Computed values

compound & space group & system & method & remark & volume per atom [Å³/atom] & lab value \\
\hline
SnZnCaBa & F-43m & - & PET-OMat-S (machine-learned potential) & - & 32 & - \\
Co4ZrHf & F-43m & - & PBEsol & - & 13 & - \\
Zn4Sc3Y & P4/mmm & - & r2SCAN & - & 20 & - \\
MoW4Nb & P3m1 & - & r²SCAN+rVV10 & - & 16 & - \\
Sn4GeSi3 & R3m & - & MS2 & - & 27 & - \\
BiSbSe2Te & P21/m & under an applied pressure of 3 GPa & sX-LDA & - & 27 & - \\
Pd2HfLu & Pm & - & HSE06 & - & 20 & - \\
NaFeO3 & R-3c & - & HSE06 & not the ground state & 9 & - \\
ZnCs2F5 & P4/mmm & - & HSE06 & - & 22 & - \\
GaCl2I & C2/m & at 4.5 GPa & PET-OMat-S+D3(BJ) (machine-learned potential) & - & 26 & - \\
Sn2S3Te & P-3m1 & +0.5% (0001) biaxial strain & SevenNet-0+D3(BJ) (machine-learned potential) & - & 24 & - \\
ZnCd5TeS3Se2 & Cm & - & Stillinger-Weber (force field) & - & 26 & - \\
TlLaO3 & P63/mmc & - & r²SCAN+D3(BJ) & - & 16 & - \\
In4Al2PN5 & P3m1 & - & PET-MAD-S 1.6 (machine-learned potential) & - & 15 & - \\
Mo3Nb2W & Cmmm & - & r²SCAN+D3(BJ)+SOC & - & 16 & - \\
Hf3MoN4 & I4/mmm & - & PET-OMAD-S (machine-learned potential) & - & 11 & - \\
In4N2PSb & P3m1 & - & LDA & - & 21 & - \\
Zr3P4 & I-43d & - & PBEsol & - & 17 & - \\
SnPbCdSe3 & P3m1 & - & PET-MAD-S 1.6 (machine-learned potential) & - & 27 & - \\
W2Ti2C3 & C2/m & - & r2SCAN & - & 11 & - \\
SnCa2O4 & P21/m & under an applied pressure of 4 GPa & PBEsol & - & 15 & SnCa2O4 (Pbam) at ambient pressure: volume = 13.02 Å³/atom (diffraction) \\
Pt3Ag2Cu & P-3m1 & +2% uniaxial strain along [11-20] & r2SCAN & - & 15 & - \\
PtMgSi & F-43m & - & PET-OMAD-S (machine-learned potential) & - & 17 & - \\
K3ClBr2 & P-3m1 & under an applied pressure of 2 GPa & PET-MAD-S 1.6 (machine-learned potential) & - & 31 & - \\